First-principles data

At the GGA-PBEsol level, the (110) face of ordered Mg$_{0.6}$Zn$_{0.4}$O in I4/mmm, tetragonal (8.5 Å film) shows a surface formation energy of 0.89 J m⁻².
According to LDA, ordered Zr$_{0.5}$Ti$_{0.5}$O$_{2}$ in P2$_{1}$, monoclinic has an E$_{form}$ of -3.62 eV per atom. Measurements on ZrTiO4 (alloy, Pbcn) find a formation enthalpy of -2024 kJ/mol (298.15 K, oxide-melt solution calorimetry).
At the GGA-PBEsol level, the Ta$_{\mathrm{Mo}}$ defect (next to 2 S, 1 Se and 3 Te) in a sheet of Mo$_{4}$SeS$_{3}$Te$_{4}$ (1 in 16) shows a calculated largest energy gap near the Fermi level of 1.062 eV and a calculated energy gap between occupied and unoccupied states of 0.066 eV.
At the GGA-PBEsol level, MgCdSe2 in Cm shows a lattice parameter a of 7.381 Å, a b-axis lattice constant of 4.264 Å, a unit-cell edge length c of 6.900 Å, a density of 4.506 g cm⁻³, a mean nearest-neighbor separation of 2.591 Å and an average distance between Se and its 4 nearest neighbours of 2.604 Å.
According to PBE+D3(BJ), a two-dimensional structure of Ti$_{2}$N$_{2}$ClBr in Pmm2, orthorhombic (2 layers) (remark: doubtful) has a valence band maximum below the vacuum level of 5.74 eV.
According to GGA-PBE, the (0001) face of beta-Si$_{3}$N$_{4}$ (4.4 Å film) has an electron affinity χ of 4.62 eV. Experimentally, Si3N4 (amorphous) has an electron affinity of 2.1 eV.
According to LDA, SnHfSi$_{2}$O$_{8}$ in I$\bar{4}$m2, tetragonal (remark: doubtful: it includes the strain energy of another functional's geometry) has an E$_{form}$ of -3.03 eV per atom.
According to RPBE, the (11-20) surface of ZnSnN2 in P3m1 (6.8 Å film) has a valence band maximum below the vacuum level of 4.88 eV.
According to HSE06@PBE, ordered In$_{0.5}$Al$_{0.5}$N in R3m, rhombohedral has a calculated lowest direct bandgap of 1.929 eV. Experimentally, In0.5Al0.5N (alloy, wurtzite, P63mc) has an optical gap of 2.56 eV (film, sputtered on sapphire, degenerate n-type 10^20-10^21 cm-3, Burstein-Moss shifted).
At the LDA level, Zn$_{2}$NiMn in P4/mmm, tetragonal shows a minimum optical phonon frequency ω$_{min}$ at the Γ point (imaginary modes negative) of 162.4 cm^-1.
According to GGA-PBE, the (110) face of NiFe$_{2}$Ru in P4/mmm, tetragonal (6.3 Å film) has a total magnetic moment per atom of 1.84 μB per atom.
According to LDA, the (100) surface of NiSb2 in Pnnm (13.1 Å film) has a work function φ of 4.56 eV.
At the SevenNet-l3i5 (machine-learned potential) level, the neutral V$_{\mathrm{O}}$ defect (next to 2 Ge and 1 Sn) in ordered Sn$_{0.5}$Ge$_{0.5}$O$_{2}$ in Pnc2, orthorhombic (24-atom cell, from the pure elements) shows a defect formation energy of 3.92 eV.
At the GGA-PBEsol level, the Au$_{\mathrm{Li}}$ defect in AlLi in I4$_{1}$/amd, tetragonal (under -0.75% of biaxial strain in the (001) plane, 1 in 16) shows a ΔE$_{sub}$ of -0.43 eV.
According to SevenNet-l3i5+D3(BJ) (machine-learned potential), Te substituting for Cl (site 2 of 3) in Li6Cl5Br in P2/m (1 in 10) has a ΔE$_{sub}$ of 4.11 eV.
At the GGA-PBE level, the Nb$_{\mathrm{Ti}}$ defect (site 1 of 3) in Al$_{2}$Ti$_{5}$C$_{3}$ MAX phase (6.67% Nb) shows an electronic density of states near the Fermi level (within about 0.4 eV) of 0.363 states/eV per atom.
According to PW91, the (010) face of ordered NbAs$_{0.5}$P$_{0.5}$ in Imm2, orthorhombic (3.4 Å film) has an electron affinity χ of 4.84 eV.
At the HSE level, the (11$\bar{2}$0) face of ordered Cd$_{0.5}$Hg$_{0.5}$S in P3m1, trigonal (8.3 Å film) shows a calculated lowest direct bandgap of 2.334 eV.
According to r2SCAN+D4, Sb$_{2}$S$_{2}$Te in Cm, monoclinic (remark: doubtful) has a direction-averaged hole mass m$_{h}$ (harmonic mean) of 0.332 m_0.
At the GGA-PBE level, the (110) face of WGeSi in I4mm, tetragonal (7.0 Å film) shows an electronic density of states near the Fermi level (within about 0.2 eV) of 0.657 states/eV per atom.
At the r2SCAN+rVV10 level, the Sb$_{\mathrm{S}}$ defect (3-fold site) in Bi$_{2}$S$_{3}$ in R$\bar{3}$m, rhombohedral (4.76% Sb) shows a calculated largest energy gap near the Fermi level of 0.403 eV and a calculated energy gap between occupied and unoccupied states of 0.000 eV. In experiments on undoped Bi2S3 (Pnma), the band gap is 1.3 eV (298 K).
At the rev-vdW-DF2 level, a two-dimensional structure of 2H-MoTe$_{2}$ (1 layer) shows a valence band maximum below the vacuum level of 5.09 eV. Experimentally, MoTe2 (P63/mmc) has an ionisation energy of 4.9 eV ((0001) face, photoemission).
According to GGA-PBE, rhombohedral F2 Lu1 Se2 Y1 in R-3m, no. 166 has a calculated lowest direct bandgap of 2.713 eV.
According to GGA-PBEsol, the neutral V$_{\mathrm{P}}$ defect in wurtzite BP in P6$_{3}$mc, hexagonal (48-atom cell) has a mean outward displacement of first-shell atoms from the defect site of 0.077 Å and a greatest distance moved by any host atom of 0.114 Å.